Volume: calculated and measured

### C5H6Br2N2 (Cmce)
| source | value | notes |
|---|---|---|
| experiment | 13.01 Å³/atom | 293 K, diffraction |
| r2SCAN+rVV10 | 12.46 Å³/atom | calculated |

### Tl2TiGe3O9 (P63/m)
| source | value | notes |
|---|---|---|
| experiment | 14.48 Å³/atom | diffraction |
| r2SCAN | 14.62 Å³/atom | calculated |
| r2SCANh | 14.55 Å³/atom | calculated |
| HSE06 | 14.84 Å³/atom | calculated |

### Cs3Bi7Se12 (Cm)
| source | value | notes |
|---|---|---|
| experiment | 33.29 Å³/atom | 293 K, diffraction |
| PET-OMat-S+D3(BJ) (machine-learned potential) | 32.81 Å³/atom | calculated |
| r2SCAN | 33.86 Å³/atom | calculated |
| PBEsol | 32.51 Å³/atom | calculated |

### (NO2)2(S3O10) (Cc)
| source | value | notes |
|---|---|---|
| experiment | 13.88 Å³/atom | diffraction |
| r2SCAN+rVV10 | 13.1 Å³/atom | calculated |

### LuRhGe (Pnma)
| source | value | notes |
|---|---|---|
| experiment | 17.73 Å³/atom | diffraction |
| PBEsol | 17.42 Å³/atom | calculated |
| r2SCAN | 17.79 Å³/atom | calculated |
| PBE | 18.15 Å³/atom | calculated |

### C2H3O3PPb (R-3)
| source | value | notes |
|---|---|---|
| experiment | 13.22 Å³/atom | 296 K, diffraction |
| r2SCAN+rVV10 | 12.78 Å³/atom | calculated |

### Li2CuSn (F-43m)
| source | value | notes |
|---|---|---|
| experiment | 15.49 Å³/atom | diffraction |
| PBEsol | 15.01 Å³/atom | calculated |
| PBE | 15.69 Å³/atom | calculated |
| LDA | 14.4 Å³/atom | calculated |

### U2N3 (P-3m1)
| source | value | notes |
|---|---|---|
| experiment | 13.82 Å³/atom | diffraction |
| PET-OMat-S (machine-learned potential) | 13.59 Å³/atom | calculated |
| LDA | 12.89 Å³/atom | calculated |
| PBEsol | 13.15 Å³/atom | calculated |

### K2Pt(CN)4Br2 (P21/c)
| source | value | notes |
|---|---|---|
| experiment | 20.57 Å³/atom | diffraction |
| r2SCAN | 20.68 Å³/atom | calculated |

### C10H16Cl2N4O8 (P-1)
| source | value | notes |
|---|---|---|
| experiment | 10.02 Å³/atom | 291 K, diffraction |
| r2SCAN+rVV10 | 9.15 Å³/atom | calculated |

### NbSeBr3 (P2/c)
| source | value | notes |
|---|---|---|
| experiment | 28.31 Å³/atom | 293 K, diffraction |
| r2SCAN+D4 | 29.06 Å³/atom | calculated |
| r2SCAN | 30.53 Å³/atom | calculated |
| r2SCAN+rVV10 | 28.3 Å³/atom | calculated |

### Y2Rh3Sn5 (Cmc21)
| source | value | notes |
|---|---|---|
| experiment | 20.57 Å³/atom | diffraction |
| PBEsol | 20.52 Å³/atom | calculated |
| r2SCAN | 21.01 Å³/atom | calculated |
| PBE | 21.42 Å³/atom | calculated |

### LuRuB2 (Pnma)
| source | value | notes |
|---|---|---|
| experiment | 11.93 Å³/atom | diffraction |
| PBE | 12 Å³/atom | calculated |
| r2SCAN | 11.86 Å³/atom | calculated |
| PBEsol | 11.64 Å³/atom | calculated |

### NaCo(SO4)F·2H2O (P21/m)
| source | value | notes |
|---|---|---|
| experiment | 9.90 Å³/atom | 298 K, diffraction |
| r2SCAN+U | 9.74 Å³/atom | calculated |

### YbCu2 (Imma)
| source | value | notes |
|---|---|---|
| experiment | 18.22 Å³/atom | diffraction |
| r2SCAN | 17.35 Å³/atom | calculated |

### Lu2Si2O7 (P43212)
| source | value | notes |
|---|---|---|
| experiment | 11.70 Å³/atom | 293 K, diffraction |
| r2SCAN | 11.67 Å³/atom | calculated |
| PBEsol | 11.63 Å³/atom | calculated |
| SevenNet-0 (machine-learned potential) | 11.83 Å³/atom | calculated |